Calculations on AlN5Sc3Y (space group Cm) with revTPSS yield a calculated maximum gap around the Fermi energy of 0.228 eV and a calculated ε(lowest unoccupied) − ε(highest occupied) of 0.228 eV.
When MgZnO2 (alloy, P63mc) is measured, the band gap is 4.5 eV (film). Calculations on a neutral Zn vacancy in MgZnO2 (space group Pmn21) (under +0.8% of biaxial strain in the (001) plane ({0001} on the underlying hexagonal axes), 32-atom cell) with HSE06 yield a calculated maximum gap around the Fermi energy of 2.640 eV, a calculated ε(lowest unoccupied) − ε(highest occupied) of 0.052 eV, a total spin magnetic moment of the cell of 2 Bohr magnetons and a maximum atom-resolved spin moment of 0.434 Bohr magnetons.
Calculations on Si substituting for Ga (site 3 of 4) in Ga4Se3S (space group P3m1) (6.25% Si) with vdW-DF-cx yield a calculated maximum gap around the Fermi energy of 0.742 eV and a calculated ε(lowest unoccupied) − ε(highest occupied) of 0.000 eV.
Calculations on a neutral Si-on-Sn antisite in zinc blende SiSn (32-atom cell) with r²SCAN yield a calculated maximum gap around the Fermi energy of 0.675 eV and a calculated ε(lowest unoccupied) − ε(highest occupied) of 0.675 eV.
Calculations on substitutional Ga on the Sn site in O4SiSn (space group C2221) (1 in 4) with r²SCAN yield a calculated maximum gap around the Fermi energy of 3.613 eV and a calculated ε(lowest unoccupied) − ε(highest occupied) of 0.000 eV.
With B3LYP, we obtain for a neutral vacancy on the O sublattice in O2SSc2 (space group P63/mmc) (30-atom cell) (remark: doubtful) a calculated maximum gap around the Fermi energy of 1.826 eV.
With PBE0@PBE, we obtain for a neutral vacancy on the B sublattice (site 2 of 2) in Al2B3N5 (space group C2) (30-atom cell) a calculated maximum gap around the Fermi energy of 2.170 eV, a calculated ε(lowest unoccupied) − ε(highest occupied) of 2.098 eV, a total spin magnetic moment of the cell of 3 Bohr magnetons and a maximum atom-resolved spin moment of 0.234 Bohr magnetons.
As measured, Mo2S3Se (alloy, P63/mmc) has an optical gap of 1.79 eV (1 layer, photoluminescence). With PBE+D3(BJ), we obtain for substitutional Sb on the Se site in Mo2S3Se (space group P-3m1) (1 in 6) a calculated maximum gap around the Fermi energy of 0.241 eV and a calculated ε(lowest unoccupied) − ε(highest occupied) of 0.000 eV.
With r2SCAN+D3(BJ), we obtain for a neutral Te-on-Bi antisite (site 1 of 3) in Bi3S2SbTe4 (space group Cm) (30-atom cell) a calculated maximum gap around the Fermi energy of 0.235 eV and a calculated ε(lowest unoccupied) − ε(highest occupied) of 0.000 eV.
With AM05, we obtain for substitutional Se on the As site in Al2AsIn2P3 (space group Pm) (1 in 4) a calculated maximum gap around the Fermi energy of 1.147 eV and a calculated ε(lowest unoccupied) − ε(highest occupied) of 0.000 eV.
Calculations on LiNaNb2O6 (space group R3) with HSE06@PBE yield a calculated maximum gap around the Fermi energy of 5.977 eV and a calculated ε(lowest unoccupied) − ε(highest occupied) of 5.977 eV.
When undoped GeO2 (rutile, P42/mnm) is measured, the optical gap is 5.35 eV (direct-allowed transition). With HSE06@PBE, we obtain for the neutral O self-interstitial in α-cristobalite GeO2 (space group P41212) (24-atom cell) a calculated maximum gap around the Fermi energy of 4.409 eV and a calculated ε(lowest unoccupied) − ε(highest occupied) of 4.409 eV.
Calculations on Mg2O3Zn (space group P3m1) with LDA+U yield a calculated maximum gap around the Fermi energy of 2.906 eV and a calculated ε(lowest unoccupied) − ε(highest occupied) of 2.906 eV.
Calculations on substitutional O on the N site (next to 3 Ge) in Ge3N8Si3 (space group P-6) (12.5% O) with r²SCAN yield a calculated maximum gap around the Fermi energy of 2.737 eV and a calculated ε(lowest unoccupied) − ε(highest occupied) of 0.000 eV.
With HSE06@PBE, we obtain for a neutral Se-on-S antisite in SSeZn2 (space group P-4m2) (32-atom cell) a calculated maximum gap around the Fermi energy of 2.666 eV and a calculated ε(lowest unoccupied) − ε(highest occupied) of 2.666 eV.
With HSE06, we obtain for P2S13Zn15 (space group P1) (close pair) (remark: doubtful: the moment doesn't fit the electron count, so bands are partly filled on this k-mesh) a calculated maximum gap around the Fermi energy of 1.845 eV, a calculated ε(lowest unoccupied) − ε(highest occupied) of 0.000 eV, a total spin magnetic moment of the cell of 1 Bohr magnetons and a maximum atom-resolved spin moment of 0.178 Bohr magnetons.